Crystal	Space group	Case	Functional	Result	observed
orthorhombic GaNiSc2Si5	Amm2	-	r2SCAN	E_f -0.45 eV per atom	-
monoclinic GeO5Sc2	C2/c	-	r2SCAN+rVV10	D_calc 4.08 g/cm3; E_compound − E_competing phases 57 meV per atom; cohesive energy per atom 6.47 eV per atom	-
tetragonal Ba2Zn	I4/mmm	-	isotropic Eliashberg theory in r2SCAN	superconducting critical temperature T_c (isotropic Migdal–Eliashberg, r2SCAN, with any spin–orbit coupling correction) 0.6 K	-
hexagonal HgSnSr	P63mc	-	r2SCAN, from the optical spectrum	Drude plasma frequency 1.50 eV	-
tetragonal AGS	I-42d	temperature: 300	Boltzmann equation in PET-MAD, on a structure that the potential relaxed and DFT didn't	directionally averaged lattice contribution to the thermal conductivity at 300 K (MLFF + BTE) 0.99 W/m-K; phonon thermal conductivity in the direction of highest conductivity at 300 K from Boltzmann transport calculations with an ML potential 1.05 W/m-K; MLIP-BTE phonon thermal conductivity at 300 K, minimised over all directions 0.88 W/m-K; lattice thermal conductivity anisotropy ratio κ_max/κ_min at 300 K (BTE, machine-learned potential) 1.18; mean lattice contribution to the thermal conductivity at 300 K with all elements monoisotopic (Boltzmann equation, machine-learnt potential) 1.00 W/m-K; phonon ⟨Γ/ω⟩ at 300 K (MLIP, BTE) 4.06 %	thermal conductivity = 0.015 W/(cm K) (chalcopyrite)
tetragonal LiSe4Zn3	I-42m	-	G₀W₀@r2SCAN	λ_IMFP of electrons at an energy of 5 eV (G0W0) 1.7 nm; τ_h at 2 eV (G₀W₀) 0.7 fs; inelastic scattering length of holes at 2 eV in the G0W0 approximation 0.223 nm	-
RhCu2Al7	P4/mnc	(101) surface	r2SCAN	specific surface energy 1.35 J m-2	-
m-zirconium oxide	-	-	HSE06	cell volume per atom 11.7 Å3/atom	volume = 11.70 Å³/atom (diffraction)
cubic CoV	Pm-3m	-	r2SCAN	cell volume per atom 12.1 Å3/atom	-
La2MgNi9	R3m	-	r2SCAN+DMFT at 600 K with a fixed double counting	sensitivity of the electrical resistivity to a factor-of-ten decrease in the assumed scattering rate 73 %	-
orthorhombic BaKPSe4	Pnma	(011) face	r2SCAN+rVV10	ionization potential (IP) 4.72 eV	-
orthorhombic Li5S4Y	Immm	-	r2SCAN	compression modulus 43 GPa	-
tetragonal CuGaHg2S4	I-42m	-	HSE06	calculated minimum direct energy gap 1.03 eV	-
tetragonal Al2BiS4	P4/nnc	-	r2SCAN	electronic dielectric permittivity ε_el (r2SCAN meta-GGA) 5.72	-
tetragonal Al2Cu5Pd	P-4m2	-	r2SCAN	spectral bandwidth of optical hyperbolicity 0.00 eV; C* value in CIELAB colour space 29; L* 84.9; color coordinate a* 8; yellowness (b*) 28; lowest of the three principal plasma energies 8.02 eV	-
orthorhombic In3Y2	Fdd2	-	r2SCAN	elastic shear modulus 34 GPa; E 88 GPa	-